1. wurtzite CdSe [P63mc], (10-10) surface, 11.2 Å film: HSE06@PBE calculated band gap 1.9 eV; vs experiment: bulk CdSe (P63mc): band gap = 1.7 eV (300 K)
2. GaS [No. 166], two-dimensional structure, layer count 1: PBEsol+D3 calculated smallest direct gap 2.543 eV; vs experiment: GaS (3-layer polytype, R-3m): band gap = 2.55 eV (film, room-temperature photoluminescence)
3. Ni2In3(0001) slab [No. 164], 10.6-Å-thick slab: GGA-PBEsol density of states within about 0.2 eV of the Fermi level 0.474 states/eV per atom
4. RuNiSi2 [P21]: GGA-PBEsol (remark: without LO-TO splitting) highest zone-center phonon 440 cm⁻¹
5. Na3AsS4 [I-43m], Sn substituting for As, 1 in 4: r²SCAN calculated widest gap near the Fermi level 1.904 eV, calculated gap between filled and empty levels 0.000 eV
6. AgCuIn4, (100)-oriented film, approximately 10 Å thick, with Sn on the outermost In sites: PW91 density of states within about 0.2 eV of the Fermi level 0.486 states/eV per atom
7. Li3Ga2 [No. 166]: GGA-PBEsol density of states within about 0.2 eV of the Fermi level 0.188 states/eV per atom
8. MoSeTe [No. 186]: MACE-MPA-0+D3(BJ) (machine-learned potential) (remark: without LO-TO splitting) highest zone-center phonon 305 cm⁻¹
9. Mg5ZnO6 [No. 157], neutral Mg vacancy (site 2 of 2), 36-atom supercell: r²SCAN mean outward shift of the defect site's first shell of neighbours 0.237 Å, largest shift of a host atom 0.275 Å
10. strontianite (SrCO3), (001) surface plane, 16.8-Å-thick slab: HSE06@PBE ionization energy 5.9 eV
11. Pd6ZnPb [No. 123], neutral Pd-on-Pb antisite, 32-atom supercell: r²SCAN mean outward shift of the defect site's first shell of neighbours -0.045 Å, largest shift of a host atom 0.056 Å
12. Cd2SSe [No. 166]: GGA-PBEsol volume 21 Å³ per atom
13. LiI, (110)-oriented film, approximately 11 Å thick, with Cl on the outermost I sites: GGA-PBE mean distance to the nearest neighbour 2.667 Å, height between the outermost atoms 7.960 Å, distance from a replaced site to the nearest atom of the rest of the film 2.491 Å
14. Co4HfZrSi4 [No. 65]: r²SCAN density of states within about 0.4 eV of the Fermi level 0.473 states/eV per atom
15. RbBiO2(001) slab [No. 15], 5.0-Å-thick slab: GGA-PBE ionization energy 4.4 eV
16. α-PbO, two-dimensional structure, layer count 1: LDA electron affinity 2.4 eV